DFT results

At the SCAN level, ordered Ge₀.₄Si₀.₆ (space group Imm2, orthorhombic) (uniaxially strained by +1% along [001], zero transverse strain) shows a calculated min. direct gap of 0.657 eV. At the RPBE level, rhombohedral germanium(II) telluride shows a calculated min. direct gap of 0.866 eV. At the DFT-PBE level, B4N3P (space group Cm) (+1.5% biaxial strain in the (001) plane, other dimensions held) shows a calculated min. direct gap of 2.243 eV. According to DFT-PBE, Na₂HgI₄ (space group I4̄, tetragonal) ((001) in-plane biaxial strain of -1%) has a calculated min. direct gap of 2.324 eV. According to DFT (LDA), an isolated sheet of BiSb₃Te₆ has a calculated min. direct gap of 1.055 eV. At the PBE+D3(BJ) level, GaAl₂PAs₂ (space group I4̄m2, tetragonal) (+3% biaxial strain in (001), no Poisson relaxation) shows a calculated min. direct gap of 1.103 eV. At the DFT-PBE level, GeSiN₂O (space group Cm, monoclinic) shows a calculated min. direct gap of 3.810 eV. At the DFT-PBEsol level, BaPbTi₂O₆ (space group I4mm, tetragonal) (+1.6% biaxial strain in (001), no Poisson relaxation) shows a calculated min. direct gap of 2.000 eV. At the DFT-PBE level, ordered RuGe₀.₂₅Si₀.₇₅ (space group P2₁, monoclinic) shows a calculated min. direct gap of 0.251 eV. According to HSEsol, Sr₂HfSnO₆ (space group P4/mmm, tetragonal) has a calculated min. direct gap of 5.679 eV. According to rVV10, PdPtS4O10 (space group P-1) (on the lattice of PdPtSe4O10) has a calculated min. direct gap of 0.882 eV. According to HSE06@PBE, NaIO₂F₂ (space group Cmcm, orthorhombic) ((010) in-plane biaxial strain of +2.4%) has a calculated min. direct gap of 6.022 eV. At the GW (G₀W₀@PBE) level, wurtzite aluminium nitride shows a calculated min. direct gap of 5.601 eV. When it is measured, the band gap is 6.2 eV (wurtzite, 298 K). At the HSE06@PBE level, ordered Sn₀.₂Ge₀.₄Si₀.₄ (space group Cm, monoclinic) shows a calculated min. direct gap of 1.093 eV. According to HSE06@PBE, Bi₃SbSeTe₅ (space group Cm, monoclinic) has a calculated min. direct gap of 0.433 eV. According to DFT-PBE, LiFeN (space group P6₃mc, hexagonal) has a calculated min. direct gap of 0.579 eV. At the mBJ level, ordered RbIn₀.₅Ga₀.₅Se₂ (space group I4̄2m, tetragonal) shows a calculated min. direct gap of 3.048 eV. According to WC, AgAlS₂ (silver thioaluminate) (space group R3m, rhombohedral) has a calculated min. direct gap of 1.697 eV. Measurements on AgAlS2 (I-42d) find a band gap of 3.19 eV (the energy of the direct band-edge exciton, at 300 K, by thermoreflectance spectroscopy, on a single crystal). According to GW (G₀W₀@PBE), wurtzite aluminium arsenide has a calculated min. direct gap of 2.519 eV. When AlAs (zinc blende, F-43m) is measured, the smallest direct gap is 2.9 eV (photoresponse of surface barrier contact). At the DFT-r2SCAN level, Sn4S5Se3 (space group R3m) (-1.5% uniaxial strain along [1-100]) shows a calculated min. direct gap of 0.888 eV. Experimentally, unstrained SnS1.25Se0.75 (alloy, P-3m1) has an optical gap of 1.71 eV (300 K, piezoreflectance). At the DFT-HSE06 level, B6N5P (space group Cm) shows a calculated min. direct gap of 3.068 eV. According to DFT-r2SCAN, 3C-carborundum has a calculated min. direct gap of 5.077 eV. Experiment gives it a smallest direct gap of 6.0 eV (3C, 298 K). At the HSE06@PBE level, BaPb2C2O6F2 (space group R-3m) (-2.25% biaxial strain in the (10-10) plane) shows a calculated min. direct gap of 5.249 eV. At the AM05 level, ordered Cd₀.₅Zn₀.₅SiO₃ (space group R3, rhombohedral) shows a calculated min. direct gap of 3.220 eV.